First-principles data

Q: What does r²SCAN+SOC give for ordered InP$_{0.5}$Sb$_{0.5}$ (P-4m2)?
A: The D(E) averaged from about 0.2 eV below to about 0.2 eV above E$_{F}$ is 0.367 states/eV per atom and the average v$_{F}$ is 10.10 10⁵ m/s.

Task: estimate the r²SCAN result for PdNiGe$_{2}$ (P2$_{1}$/m).
Answer: D(E) averaged from about 0.2 eV below to about 0.2 eV above E$_{F}$ 0.325 states/eV per atom

Task: estimate the mBEEF result for UCu$_{2}$Si$_{2}$ (P4/nmm) (+3% biaxial strain parallel to (100)).
Answer: D(E) averaged from about 0.2 eV below to about 0.2 eV above E$_{F}$ 0.795 states/eV per atom, degree of spin polarisation around E$_{F}$ 62.81 % and largest local magnetic moment (spin contribution) 2.285 μB
Measurements on unstrained UCu2Si2 (I4/mmm) find an ordered moment of 2 μB (for U, neutron powder diffraction).

Task: estimate the HSE06 result for NpPd2Si2 (I4/mmm) (remark: not the ground state).
Answer: D(E) averaged from about 0.2 eV below to about 0.2 eV above E$_{F}$ 0.454 states/eV per atom, degree of spin polarisation around E$_{F}$ -8.25 % and largest local magnetic moment (spin contribution) 3.847 μB